TaMnB$_3$ (No. 63) by r2SCAN → cell volume per atom 8.9 Å³/atom
Li$_2$ZnSnS$_4$ (No. 31) by r2SCAN+rVV10 → cell volume per atom 21.0 Å³/atom
Rb$_2$AgNbTe$_4$ (No. 70) by r2SCAN+rVV10 → cell volume per atom 37.5 Å³/atom
HfZr$_2$Ni$_4$Sb$_4$ (No. 111) by r2SCAN → cell volume per atom 20.1 Å³/atom
CaAl$_2$O$_4$ (No. 227) by r2SCAN+rVV10 → cell volume per atom 10.7 Å³/atom; vs experimental value: CaAl2O4 (P21/c): volume 12.76 Å³/atom (diffraction)
SrLa2Te4 (I-42d) by r2SCAN+rVV10 → cell volume per atom 33.0 Å³/atom
MgPtIn$_4$ (No. 140) by r2SCAN+rVV10 → cell volume per atom 21.8 Å³/atom
Bi$_7$CoSb$_{24}$Se$_{48}$ (No. 1) by r2SCAN+rVV10 → cell volume per atom 28.3 Å³/atom
CeNiZn$_4$ (No. 187) by r2SCAN → cell volume per atom 16.4 Å³/atom
Ce$_4$Rh$_{12}$Si (No. 229) by r2SCAN → cell volume per atom 16.5 Å³/atom
GeSiS$_4$ (No. 82) by r2SCAN → cell volume per atom 23.3 Å³/atom
Sr2IrO4 (I41/acd) by r2SCAN+rVV10 → cell volume per atom 13.7 Å³/atom; vs experimental value: volume 13.89 Å³/atom (diffraction)
Sn$_2$Sb$_2$Te$_5$ (No. 164) by HSE06+D3 → cell volume per atom 30.2 Å³/atom
NiMnP$_2$O$_7$ (No. 5) by HSE06 → cell volume per atom 11.0 Å³/atom
Ag2CdZn (P4/mmm) by r2SCAN+rVV10 → cell volume per atom 16.8 Å³/atom
β-Sr$_2$GeN$_2$ by r2SCAN → cell volume per atom 18.8 Å³/atom; vs experimental value: Sr2GeN2 (P42/mbc): volume 18.74 Å³/atom (diffraction)